When the (11-20) surface of Zr2Pt2GeSi in R3m (8.7 Å film) is calculated with HSE06@PBE (remark: doubtful: the step to a band edge, which was taken from another method's bands, may not hold here), the E_vac − E_VBM is 3.95 eV.

We ran r2SCAN on the (100) facet of HfO2 in P4_2/nmc (7.1 Å thick film) and found that its E_vac − E_VBM is 6.13 eV.

We ran PBE on the (100) facet of TiSiO4 in Cmmm (12.6 Å thick film) and found that its E_vac − E_VBM is 7.59 eV.

Measurements on GaSe (P-6m2) find an ionisation energy of 5.4 eV (ultraviolet photoemission in ultrahigh vacuum). We ran HSE06@PBE on a free-standing 2D crystal of 2H beta-GaSe (N = 3 layers) and found that its E_vac − E_VBM is 5.68 eV.

We ran PBE+D4 on the (001) surface of BiSeCl in Pnma (7.5 Å film) and found that its E_vac − E_VBM is 5.92 eV.

When the (100) surface of Ag2InAlSe4 in I-4 (12.0 Å film) is calculated with PBEsol, the E_vac − E_VBM is 5.76 eV.

As measured, CdTe (F-43m) has an ionisation energy of 5.72 eV. When the (10-10) facet of cinnabar-type CdTe (17.0 Å thick film) is calculated with PBEsol, the E_vac − E_VBM is 4.64 eV.

We ran HSE06@PBE on the (001) surface of BiPO4 in Cmcm (10.8 Å film) and found that its E_vac − E_VBM is 8.27 eV.

When the (100) surface of Ga3Al2AsSb4 in Imm2 (8.6 Å film) is calculated with LDA, the E_vac − E_VBM is 4.89 eV.

In experiments on SnS2 (P-3m1), the ionisation energy is 6.44 eV (single crystal, 300 K, slight surface contamination, possible band bending, XPS). We ran HSE06@PBE on a sheet of 4H-SnS2 in P63mc (2 layers) and found that its E_vac − E_VBM is 7.27 eV.

We ran PBEsol on the (100) surface of CaCdF4 in C2/m (18.7 Å film) and found that its E_vac − E_VBM is 8.06 eV.

When the (100) facet of In3NAs2 in Imm2 (8.0 Å thick film) is calculated with PBE+D3(BJ), the E_vac − E_VBM is 5.05 eV.

When the (100) facet of Sr2MgB2O6 in C2/m (4.0 Å thick film) is calculated with PBE, the E_vac − E_VBM is 4.08 eV.

We ran PBEsol on the (11-20) facet of TiSiC2 in P3m1 (9.7 Å thick film) and found that its E_vac − E_VBM is 4.31 eV.

When the (11-20) surface of ZnSiSb2 in P3m1 (4.3 Å film) is calculated with PBE, the E_vac − E_VBM is 5.06 eV.

We ran PW91 on a sheet of BAs in P3m1 (4 layers) (remark: doubtful) and found that its E_vac − E_VBM is 4.84 eV.

When the (010) facet of GeSi2N4 in P2_1/m (7.4 Å thick film) is calculated with PBEsol, the E_vac − E_VBM is 5.89 eV.

When the (100) surface of GaAl2Sb2As in Imm2 (10.7 Å film) is calculated with PBE+D3, the E_vac − E_VBM is 4.77 eV.

We ran PBE+D3(BJ) on a free-standing 2D crystal of In3Se2S in Cm (N = 2 layers) (remark: doubtful) and found that its E_vac − E_VBM is 5.66 eV.

We ran PBEsol+D3(BJ) on a sheet of Sb2S3 in C2/m (2 layers) and found that its E_vac − E_VBM is 5.87 eV.

When a sheet of TlI is calculated with HSE06, the E_vac − E_VBM is 5.82 eV.

When the (100) facet of InAl2As2Sb in Imm2 (8.4 Å thick film) is calculated with PBEsol, the E_vac − E_VBM is 4.99 eV.

When the (010) facet of In3PSb2 in Imm2 (6.7 Å thick film) is calculated with PBE, the E_vac − E_VBM is 4.76 eV.

When the (010) surface of MgLa2TiO6 in P21/c (5.6 Å film) is calculated with PBEsol, the E_vac − E_VBM is 5.25 eV.

We ran HSE06@PBE on a free-standing 2D crystal of Li4OI2 in I4/mmm (N = 2 layers) and found that its E_vac − E_VBM is 6.67 eV.

When a free-standing 2D crystal of ordered GaSe0.5S0.5 in R3m (N = 2 layers) is calculated with PBE+D3(BJ) (remark: doubtful), the E_vac − E_VBM is 5.44 eV.

When a thin (0001)-oriented layer of Si3N4 (thickness ~7 Å, P replacing the outermost N atoms) is calculated with PBEsol, the E_vac − E_VBM is 5.84 eV.

When the (10-10) facet of wurtzite MgTe (16.0 Å thick film) is calculated with r2SCAN+D3(BJ), the E_vac − E_VBM is 6.11 eV.

We ran MS2 on a free-standing 2D crystal of ordered GeSe0.75S0.25 and found that its E_vac − E_VBM is 4.70 eV.

When the (11-20) facet of Ca3S2Se in P-6m2 (4.0 Å thick film) is calculated with r2SCAN+rVV10, the E_vac − E_VBM is 5.49 eV.

When the (001) facet of Si (slab thickness 6.8 Å, H-passivated) is calculated with r2SCAN+rVV10, the E_vac − E_VBM is 5.47 eV.

Measurements on SrSnO3 (Pnma) find an ionisation energy of 7.923 eV (film, 11 nm, in situ UPS). We ran PBE+D3 on the (001) surface of orthorhombic SrSnO3 in Pnma (11.6 Å film) and found that its E_vac − E_VBM is 6.02 eV.